First-principles data

Q: What does vdW-DF-cx give for C15 HfCo2 (Fd-3m)?
A: The volume is 13.0 Å³/atom.
In the lab, it shows a volume of 13.68 Å³/atom (diffraction).

Q: What does revPBE give for CuFeSe2 (copper iron selenide) (P-42m)?
A: The volume is 22.6 Å³/atom.
When CuFeSe2 (P-42c) is measured, the volume is 21.12 Å³/atom (diffraction).

Q: What does B3LYP give for LuNiC2 (Amm2)?
A: The volume is 11.9 Å³/atom.

Task: estimate the HSEsol result for Hg3AsS4Br (P63mc).
Answer: volume 25.0 Å³/atom

Task: estimate the optB86b-vdW result for alpha-dibismuth trimolybdenum dodecaoxide.
Answer: volume 14.0 Å³/atom
As measured, it has a volume of 13.99 Å³/atom (diffraction).

Q: What does revPBE give for orthorhombic SiP (Cmc21) (remark: it relaxed far from the starting structure)?
A: The volume is 30.9 Å³/atom.
As measured, it has a volume of 20.64 Å³/atom (293 K, diffraction).

Task: estimate the r2SCAN+rVV10 result for cubic Laves phase NdIr2.
Answer: volume 18.4 Å³/atom
Measurements on it find a volume of 18.33 Å³/atom (diffraction).

Task: estimate the PBE0 result for rock-salt cadmium(II) oxide.
Answer: volume 13.0 Å³/atom
As measured, CdO (Fm-3m) has a volume of 12.94 Å³/atom (diffraction).

Task: estimate the r²SCAN result for Cs3Nb2AsSe11 (Cc).
Answer: volume 33.0 Å³/atom
Experimentally, Cs3Nb2AsSe11 (Cc) has a volume of 31.08 Å³/atom (diffraction).

Task: estimate the LAK result for CoBr2 (cobalt dibromide) (P-3m1).
Answer: volume 26.0 Å³/atom

Task: estimate the LDA result for rock-salt lanthanum nitride.
Answer: volume 17.7 Å³/atom
In the lab, it shows a volume of 18.30 Å³/atom (diffraction).

Task: estimate the optB86b-vdW result for rock-salt uranium monoxide.
Answer: volume 14.1 Å³/atom
Experiment gives it a volume of 14.89 Å³/atom (diffraction).